First-principles data

Li2BiNbO6 in P4/m; GGA-PBE; density of states within about 0.2 eV of the Fermi energy: 0.018 states/eV per atom
Co3Ag in Pmmm, No. 47, +1.5% biaxial strain in the (001) plane; GGA-PBEsol; density of states within about 0.2 eV of the Fermi energy: 1.104 states/eV per atom; mean carrier speed at the Fermi energy: 2.776 10⁵ m/s; spin polarisation in the vicinity of the Fermi level: -72.55 %; highest spin magnetic moment among all atomic sites: 1.705 μB; direction-averaged in-plane stress σip (positive for tension): 4.212 GPa
HSnPO3, two-dimensional crystal, +2.25% uniaxial strain in its plane, at right angles to a shortest lattice vector, other dimensions held; HSE06@PBE; calculated Eg (direct): 5.354 eV
AgAlSSe in Cc, No. 9, +0.75% biaxial strain in the (010) plane; GGA-PBE; volume: 23.5 Å3/atom
In2Te3 in Imm2, No. 44, +2% uniaxial strain along [001]; GGA-PBE; volume: 38.7 Å3/atom; vs experiment: unstrained In2Te3 (F-43m): volume = 35.18 Å³/atom (diffraction)
PNbC2 in P63mc, No. 186; PET-OMAD-S (machine-learned potential) (remark: doubtful: it includes the strain energy of another functional's geometry); formation energy per atom: 0.26 eV/atom
BaPbH6 in R-3m, at 16 GPa; GGA-PBEsol; relative volume variation: -23.43 %
PbSnSSe in Pm, No. 6, -3% biaxial strain in the (001) plane, other dimensions held; DFT-LDA (remark: doubtful: the gap is so narrow that the bands may be inverted); electron effective mass: 0.21 m_e
TiSi in Cmmm, +2.4% biaxial strain in the (100) plane, other dimensions held; PET-OMAD-S (machine-learned potential) (remark: without LO-TO splitting); highest phonon wavenumber at q = 0 (without LO–TO splitting): 331 1/cm
In3GaSe4 in P3m1, No. 156, +1% uniaxial strain along [0001], other dimensions held; PBE+D3; harmonic mean of the directional hole effective masses: 0.144 m_e
TaVN2 in P-6m2, No. 187, at 3 GPa; r²SCAN; lattice constant a: 2.849 angstrom; c: 5.511 angstrom; ρ_calc: 11.14 g/cm3; average nearest-neighbor distance: 2.121 angstrom; shortest N–X distance (X in the first shell): 2.096 angstrom; largest N–ligand distance in the first coordination shell: 2.196 angstrom
TiSi3O8 in C2, No. 5, on the lattice of GeSi3O8; GGA-PBEsol (remark: doubtful); mean Ti-site bond distance (CN = 4): 1.803 angstrom
NbTa2Ge2Si4 in C2, No. 5; r²SCAN; calculated energy band gap: 0.00 eV
CdZrCSe in P3m1, No. 156, +1% uniaxial strain along [0001]; GGA-PBE; lattice constant a: 4.017 angstrom; c: 6.656 angstrom; ρ_calc: 5.258 g/cm3; average nearest-neighbor distance: 2.230 angstrom; shortest Cd–X distance (X in the first shell): 2.344 angstrom; largest Cd–ligand distance in the first coordination shell: 2.344 angstrom
InGa2As3 in R3, No. 146; GGA-PBEsol; formation energy per atom: -0.25 eV/atom
LaScB2S6 in R-3, No. 148, on the lattice of LuScB2S6; HSE; calculated energy band gap: 2.98 eV
GeSn3O8 in P-4m2; PET-OMat-S (machine-learned potential); volume: 13.4 Å3/atom
CeZrNi4 in F-43m, No. 216, -3% biaxial strain in the (001) plane, other dimensions held; PET-OMat-S (machine-learned potential); total energy per atom referenced to zero strain: 25.81 meV per atom; direction-averaged in-plane stress σip (positive for tension): -10.06 GPa
AgAl in P-6m2, +0.8% biaxial strain in the (0001) plane; GGA-PBEsol; lowest ω_opt(Γ) (< 0 if imaginary): 136.5 1/cm
Sr5Co2Cr3O14 in P1, No. 1; PBE+U; magnetic moment per atom: 0.25 μ_B/atom
Mn3Si in I4/mmm, No. 139, on the lattice of Mn3Ga; GGA-PBE; magnetic moment per atom: 0.25 μ_B/atom
MgSiN2 in R3m; GGA-PBE; static εr: 9.6; vs experiment: MgSiN2 (Pna21): static permittivity = 9.5 (powder)
Pt3TeSe5 in P3m1; DFT-LDA; density of states within about 0.2 eV of the Fermi energy: 0.308 states/eV per atom
Sc2In3AlN6 in Pmm2, No. 25, at 4 GPa; GGA-PBEsol; electron effective mass: 0.15 m_e